Experimentally, PbO2 (P42/mnm) has a volume of 13.87 Å³/atom (diffraction).
Task: estimate the SG4 result for β-PbO2 (P42/mnm).
Answer: mean atomic volume 14 Å³/atom